DFT results

BiTe in Fm-3m by r2SCAN+rVV10 -> ΔH_f -0.1 eV atom⁻¹ [experimental value: BiTe (P-3m1): formation enthalpy = -34 kJ/mol (298 K, EMF of concentration cells)]
tetragonal Cd₂SnSe₄ in I-4, No. 82 by hybrid DFT (HSE06) -> theoretical energy gap 1.7 eV
trigonal CaY₇Si₈Te₂₄ in P312, No. 149, (0001) facet by RPBE -> RPBE adsorption energy of CO -0.01 eV
orthorhombic Fe₃AlSi₅ in Cmm2, No. 35 by DFT (r2SCAN) -> shear modulus 130 GPa, Young's modulus (Y) 317 GPa
orthorhombic InVO₄ by r2SCAN+U -> volume 14 A^3/atom [experimental value: volume = 13.53 Å³/atom (diffraction)]
monoclinic Li₂Ag₄Be₃Ge₃S₁₂ in Pc, No. 7 by hybrid DFT (HSE06) -> theoretical energy gap 3.0 eV
rhombohedral Fe₄CoGa₂ in R-3m, No. 166, (01-18) facet by DFT (r2SCAN) -> surface energy per unit area 1.9 J/m²
monoclinic Ca₅Ti₂N₆ in C2/m, No. 12 by hybrid DFT (HSE06) -> theoretical smallest valence-to-conduction band separation at the same k-point 3.23 eV
tetragonal MgHfWN₄ in P4₁22, No. 91 by DFT (r2SCAN) -> ΔH_f -1.1 eV atom⁻¹
triclinic Cs₅Mo₄AsO₁₆ in P-1, No. 2 by DFT (r2SCAN) -> incompressibility 18 GPa
monoclinic YHfTe₄ in P2/m, No. 10 by r2SCAN+rVV10 -> magnetic moment 0.0 μB per atom
pyrochlore Gd₂Hf₂O₇, (2 1 1) facet by DFT (r2SCAN) (remark: a learned potential puts a cut that couldn't be used 0.49 J/m² lower) -> semilocal EA 1.94 eV, VBM depth below vacuum (semi-local functional) 5.90 eV
TlScTe2 in R-3m by r2SCAN+rVV10 -> ΔH_f -1.1 eV atom⁻¹
Ag2Pd2O7 in Fd-3m by DFT (r2SCAN) -> maximum local magnetic moment 0.15 μ_B, magnetisation μ_0M 0.11 T, abs((N_↑ − N_↓)/(N_↑ + N_↓)) at E_F 36 %, energy advantage of parallel spin alignment over the best alternative arrangement 4 meV per magnetic atom
MgZnBe2Se4 in Pc by r2SCAN+rVV10 -> magnetic moment 0.0 μB per atom
orthorhombic CdBeS₂ in Pna2₁, No. 33, P_{S} by the study of a defect in HSE06 (with r2SCAN+rVV10's lattice and size correction) -> depth of the defect donor level from the conduction band edge (HSE06 hybrid functional) 2.29 eV, HSE06 defect acceptor level above the VBM 1.34 eV, ionisation energy of the defect's deepest level with respect to the nearer band edge (HSE06) 1.34 eV
TlInTeO6 in Cmmm, (100) surface by r2SCAN+rVV10 -> E_vac − E_F 7.6 eV
BaAgC8 in P6mm by r2SCAN+rVV10 -> weighted surface energy γ̄ (Wulff shape) 0.70 J/m², largest {hkl} Wulff area fraction 71 %, equilibrium morphology flatness 6.8, elongation of the Wulff polyhedron 1, Wulff crystal sphericity 0.55, E_form (5 nm NP) 0.088 eV atom⁻¹
trigonal Na₂La₂Th₅ in P-3m1, No. 164, face: (0 0 1) by r2SCAN+rVV10 -> contribution of {0001} to the surface area of the equilibrium crystal shape (ECS) 60 %
tetragonal LiCu₄Mg₁₀In₅Te₂₀ in I-4, No. 82 by r2SCAN+rVV10 -> volume 32 A^3/atom
MnHfO3 in R3c, neutral O vacancy by r2SCAN+U -> change in total supercell magnetisation on introducing a vacancy 0.00 μ_B
orthorhombic CoCu₂In₃ in Cmmm, No. 65, (0 4 1) facet by DFT (r2SCAN) -> surface energy per unit area 1.0 J/m²
CsRb3 in P63/mmc by DFT (r2SCAN) -> density 1.58 g/cc, decomposition energy (negative if stable) -4 meV atom⁻¹, cohesive energy of the solid 0.74 eV atom⁻¹, total DOS at the Fermi energy 0.83 per eV per atom
BeGa2SnAs4 in I-4 by DFT (r2SCAN) -> shear modulus 47 GPa, Young's modulus (Y) 115 GPa